First-principles data

Ti2Sn [P63/mmc] by revTPSS => volume 17.7 Å³ per atom; vs experimental value: volume 17.81 Å³/atom (diffraction)
ZrTiSe<sub>4</sub> [Pmmn] by AM05 (remark: doubtful: it includes the strain energy of another functional's geometry) => formation energy -1.07 eV per atom
NdO [Fm-3m] by DFT (PBE) => volume 16.0 Å³ per atom
CaMg<sub>2</sub>As<sub>2</sub> [P-3m1], (0001)-plane biaxial strain: +0.8% by DFT (PBEsol) => lattice constant a 4.372 Å, lattice constant c 7.006 Å, density 3.415 g/cm³, mean distance to the nearest neighbour 2.737 Å, shortest distance from As to its first shell of neighbours 2.656 Å, longest distance from As to its first shell of neighbours 3.059 Å; vs experimental value: unstrained CaMg2As2 (Al2CaSi2 type, P-3m1): density 3.4 g/cm³ (X-ray density); unstrained CaMg2As2 (CaAl2Si2 type, trigonal, P-3m1): a = 4.34, c = 7.13 Å (literature diffraction)